{"formula": "Sn2S2SeTe", "sg": "Pm", "xc": "rev-vdW-DF2", "mean atomic volume [Å3/atom]": 26.2}
{"formula": "HfS3", "sg": "P2_1/m, #11", "case": "Zr_Hf defect, substituted fraction x = 1/12", "xc": "OFR2", "computed maximum bandgap in the neighbourhood of the Fermi energy [eV]": 1.247, "computed energy gap between occupied and unoccupied states [eV]": 1.247, "lab value": "undoped HfS3 (monoclinic P2_1/m, P21/m): band gap = 2.45 eV (single crystal, UV-VIS absorption)"}
{"formula": "(100) Hf2Ta3Si4 surface", "sg": "P2_1/c, #14", "case": "thickness t = 12.8 Å", "xc": "HSE06 hybrid DFT", "remark": "doubtful: it includes the strain energy of another functional's geometry", "surface energy [J m⁻²]": 2.07}
{"formula": "Zr2MoAu", "sg": "P4/mmm", "case": "(110) surface, 4.8 Å film", "xc": "r2SCAN meta-GGA", "remark": "doubtful", "density of states N(E) averaged over approximately EF ± 0.2 eV [states/eV per atom]": 0.775}
{"formula": "Ba2AuCu", "sg": "Fm-3m", "xc": "HSE12s", "density of states N(E) averaged over approximately EF ± 0.2 eV [states/eV per atom]": 0.833, "average Fermi velocity [10⁵ m/s]": 5.545}
{"formula": "YFe2SiP", "sg": "I4mm, #107", "xc": "DFT-LDA", "density of states N(E) averaged over approximately EF ± 0.4 eV [states/eV per atom]": 0.642}
{"formula": "(11-20) KAsF6 surface", "sg": "R-3m, #166", "case": "thickness t = 7.5 Å", "xc": "DFT (PBEsol)", "surface energy [J m⁻²]": 0.06}
{"formula": "Si8C7Ge", "sg": "F-43m, #216", "case": "P_C defect (site 2 of 2), substituted fraction x = 1/28", "xc": "rMS-RPBEl", "remark": "doubtful: it includes the strain energy of another functional's geometry", "energy of substitution [eV]": 0.56}
{"formula": "ScCu4Al", "sg": "F-43m, #216", "xc": "HSE06 hybrid DFT", "density of states N(E) averaged over approximately EF ± 0.4 eV [states/eV per atom]": 0.217}
{"formula": "TiPdAl", "sg": "P6_3/mmc, #194", "xc": "DFT (PBEsol)", "density of states N(E) averaged over approximately EF ± 0.2 eV [states/eV per atom]": 0.714}
{"formula": "RbO4Br", "sg": "Pnma", "xc": "DFT (PBEsol)", "θD from the mean sound velocity [K]": 169.3}
{"formula": "Hf3TaRh2", "sg": "P4/mmm", "case": "(110) surface, 9.2 Å film", "xc": "r2SCAN meta-GGA", "density of states N(E) averaged over approximately EF ± 0.2 eV [states/eV per atom]": 0.651}
{"formula": "W2Sn2TeS7", "sg": "P1, #1", "xc": "BEEF-vdW", "remark": "doubtful: it includes the strain energy of another functional's geometry", "formation energy referenced to the Cm phases of WSnTe4 and WSnS4 [meV/atom]": -7.995}
{"formula": "CaPd4Au8", "sg": "C2/m", "case": "neutral Au interstitial, 26-atom cell", "xc": "r2SCAN meta-GGA", "max. displacement of host atoms [Å]": 1.998}
{"formula": "Fe6SiGe2", "sg": "P31m", "case": "neutral Fe vacancy (4-fold site), 27-atom cell, from the pure elements", "xc": "r2SCAN meta-GGA", "defect formation enthalpy ΔHf [eV]": 0.74}
{"formula": "(11-20) CdAl4Sb4S surface", "sg": "R3m, #160", "case": "thickness t = 8.7 Å", "xc": "mBEEF", "remark": "doubtful: it includes the strain energy of another functional's geometry", "surface energy [J m⁻²]": 0.58}
{"formula": "As4Te3S3", "sg": "Cm, #8", "xc": "DFT-LDA", "computed band gap Eg [eV]": 0.61}
{"formula": "TiTaC2", "sg": "R-3m, #166", "xc": "PBEsol+DMFT", "maximum PM-phase persistent d-shell moment [Bohr magnetons]": 0.043, "largest instantaneous d-electron local moment [Bohr magnetons]": 1.506}
{"formula": "RuCo4Al5", "case": "(101) film, about 11 Å thick ({510} on the underlying cubic axes), with Ti for the outermost Al", "xc": "DFT (PBEsol)", "density of states N(E) averaged over approximately EF ± 0.2 eV [states/eV per atom]": 0.656, "spin polarization near the Fermi level [%]": -13.24, "largest on-site spin moment [Bohr magnetons]": 1.321}
{"formula": "MgPd5Ga2", "sg": "I4/mmm", "case": "neutral Pd vacancy (next to 4 Ga, 2 Mg and 6 Pd), 32-atom cell, from the pure elements", "xc": "DFT (PBEsol)", "defect formation enthalpy ΔHf [eV]": 1.63}
{"formula": "InGa6AsSb6", "sg": "P1, #1", "case": "neutral v_Ga defect (site 3 of 6), 42-atom simulation cell", "xc": "rMS-RPBEl", "remark": "doubtful: the moment doesn't fit the electron count, so bands are partly filled on this k-mesh", "total magnetization of the cell [Bohr magnetons]": 0.778, "largest on-site spin moment [Bohr magnetons]": 0.104}
{"formula": "K2LiGaAs2", "sg": "Cmce, #64", "case": "Cd_Ga defect, substituted fraction x = 1/4", "xc": "vdW-DF2", "remark": "doubtful: it includes the strain energy of another functional's geometry", "energy of substitution [eV]": 0.60}
{"formula": "(110) HfPd2Ag surface", "sg": "P4/mmm, #123", "case": "thickness t = 4.8 Å", "xc": "DFT-LDA", "work function Φ [eV]": 4.44}
{"formula": "Ti3MoRh2", "sg": "P-3m1, #164", "xc": "DFT (PBEsol)", "remark": "without LO-TO splitting", "ω_max(Γ) [cm⁻¹]": 275}
{"formula": "tetragonal PtS", "case": "Sc_Pt defect, substituted fraction x = 1/16", "xc": "optB86b-vdW", "remark": "doubtful: it includes the strain energy of another functional's geometry", "energy of substitution [eV]": -2.52}
{"formula": "(100) Mg3PdCu surface", "sg": "Cmcm, #63", "case": "thickness t = 6.7 Å", "xc": "r2SCAN meta-GGA", "surface energy [J m⁻²]": 1.05}
{"formula": "SrS2O6", "sg": "R3, #146", "case": "freestanding sheet, 4-layer", "xc": "rVV10", "computed band gap Eg [eV]": 4.95}
{"formula": "(110) ScAu2Zn surface", "sg": "Fm-3m, #225", "case": "thickness t = 6.9 Å", "xc": "HSE06 hybrid DFT", "density of states N(E) averaged over approximately EF ± 0.2 eV [states/eV per atom]": 0.367}
{"formula": "Pb5S2SeTe2", "sg": "C2/m", "case": "(010) surface, 8.7 Å film", "xc": "DFT-LDA", "electron affinity [eV]": 3.72}
{"formula": "Ta2Mn3Ge", "sg": "P63/mmc", "case": "neutral Ta vacancy, 36-atom cell, from the pure elements", "xc": "DFT (PBEsol)", "defect formation enthalpy ΔHf [eV]": 3.96}
{"formula": "(100) Rh2O3(II)-type Ga2O3 surface", "case": "thickness t = 7.4 Å", "xc": "r2SCAN meta-GGA", "ionisation energy [eV]": 6.77}
{"formula": "Ca", "case": "thin film exposing the (0001) face, ≈13 Å thick, Ca → La substitution at the outermost Ca sites", "xc": "WC", "work function Φ [eV]": 3.01}